Computed values

BaBiCuS3 (Cmcm) / optPBE-vdW / volume per atom 24.6 Å³ per atom
La3ScZn4 (P4/mmm) / PET-MAD-S 1.6 (machine-learned potential) / volume per atom 24.0 Å³ per atom
Y2Ni2O5 (P4_2/m) / HSE06 / volume per atom 11.3 Å³ per atom
IrNi (Pmmn) / r2SCAN / volume per atom 12.6 Å³ per atom
Ca3STe2 (P-3m1) / PET-OMat-S (machine-learned potential) / volume per atom 29.4 Å³ per atom
Pd3MnS4 (P4_2/m) / MACE-MPA-0 (machine-learned potential) / volume per atom 18.2 Å³ per atom
Hf4TaMo3Nb4 (I4mm) / r2SCAN / volume per atom 18.6 Å³ per atom
Rb2ZrBr3Cl3 (Fmm2) / LDA / volume per atom 28.1 Å³ per atom
RbCl2 (P-1) / PBEsol / volume per atom 34.7 Å³ per atom
Hf2Zr3Se10 (C2/m) / r2SCAN+D3(BJ) / volume per atom 25.4 Å³ per atom
Sc2Rh4ZnAgB (I4mm) / HSE06 / volume per atom 14.5 Å³ per atom
Sn3TeO4Br2 (Amm2) / HSE06 / volume per atom 20.0 Å³ per atom
HfZr3SiC2 (Cmcm) / PET-MAD-S 1.6 (machine-learned potential) / volume per atom 15.9 Å³ per atom
HfZr3Ni4Au2 (Amm2) / PBEsol / volume per atom 15.8 Å³ per atom
Fe4SiGe3 (Im-3m) / rMS-RPBEl / volume per atom 11.4 Å³ per atom
MnRhPtAl (F-43m) / r2SCAN / volume per atom 14.1 Å³ per atom
MgZnScAs2 (P3m1) / PBEsol / volume per atom 19.4 Å³ per atom
TaVO5 (P4/n) / r2SCAN / volume per atom 13.2 Å³ per atom [expt.: TaVO5 (Pnma): volume 16.19 Å³/atom (diffraction)]
La3AuAl3Si2 (P-62m) / PBEsol / volume per atom 21.9 Å³ per atom
Sc6Cd5Si (Cmmm) / HISS / volume per atom 21.1 Å³ per atom
ZnGa2Se3Te (C2) / LDA / volume per atom 24.7 Å³ per atom
Sr6Sn2O (P-3m1) / PBEsol / volume per atom 30.9 Å³ per atom
Li2Y2I5Br3 (Cm) / HSE06+D3 / volume per atom 35.7 Å³ per atom
β-WSi2 / MS0 / volume per atom 13.3 Å³ per atom [expt.: WSi2 (I4/mmm): volume 13.48 Å³/atom (diffraction)]